Computed values

crystal	space group	case	functional	V/N [Å3/atom]	measured
TiNi2	No. 63	-	DFT-PBEsol	11.9	-
RbK4AuAs2	No. 166	-	MS1	33.5	-
Ti2TaNbRu4	No. 123	-	HSEsol+SOC	14.6	-
K2Cd2OSe2	No. 12	-	vdW-DF-cx	25.0	-
Sc2Zr2CoNiZn2	No. 107	at a pressure of 8 GPa	DFT (r2SCAN)	16.0	-
Ga2Al3As3Sb2	No. 44	-	r2SCAN+D4	25.0	-
KZnSO4F	No. 15	-	PBEsol+D3	12.7	-
Zr2SiGeO8	No. 82	-	DFT-PBEsol	10.1	-
Au2Si	No. 36	-	PET-MAD-S 1.6 (machine-learned potential)	18.5	-
K2LiSb	No. 216	-	MACE-MPA-0+D3(BJ) (machine-learned potential)	27.6	-
In5GaAs3Sb3	P3m1	-	PET-MAD-S 1.6 (machine-learned potential)	30.7	-
InGa5As6	No. 115	-	DFT (r2SCAN)	23.7	-
SiS2	No. 58	-	DFT (LDA)	16.2	SiS2 (I-42d): volume 21.34 Å³/atom (diffraction)
SrCa2S3	No. 164	-	PET-OMat-S+D3(BJ) (machine-learned potential)	23.9	-
TaNb3N4	Cm	-	DFT-PBEsol	10.7	-
Cs3Tl2InO6	No. 12	-	DFT (r2SCAN)	17.9	-
CaCdAl8O14	C2	-	PET-OMat-S (machine-learned potential)	12.7	-
ZrSi2CGe2	No. 44	ε_biax = -3% in the (100) plane	HISS	18.0	-
Sn4Ge2Si3C3	No. 8	-	DFT (r2SCAN)	19.6	-
InGa2AlAs4	No. 160	-	DFT (r2SCAN)	24.2	-
TiSnPtS6	No. 146	at a pressure of 8 GPa	SCAN+rVV10	18.0	-
WC-type RuB	-	-	SG4	9.9	-
MgV2S6	C2/m	+1.5% biaxial strain in the (001) plane	PET-OMAD-S (machine-learned potential)	22.8	-
K3YLu2Te6	No. 12	-	SevenNet-0 (machine-learned potential)	35.4	-
ZrTi2Ru	No. 99	-	DFT-PBEsol	16.7	-
NiAs-type PtSn	P63/mmc	+0.75% biaxial strain in the (0001) plane	revTPSS	20.1	unstrained PtSn (P63/mmc): volume 19.78 Å³/atom (diffraction)
HgZn4Se2Te3	No. 160	-	DFT (r2SCAN)	27.5	-
PbFCl-type BaHCl	-	-	DFT (r2SCAN)	23.3	volume 23.32 Å³/atom (diffraction)
Ca2AsPS6	No. 146	ε_biax = +1% in the (0001) plane	DFT (LDA)	22.8	-
GeC	R3m	-	MS-PBEl	11.9	-
TlGe2Sb	I-42d	-	DFT-PBEsol	29.8	-
Zn2SiO4	No. 122	-	rigid-ion Morse (force field)	11.3	Zn2SiO4 (R-3): volume 12.42 Å³/atom (diffraction)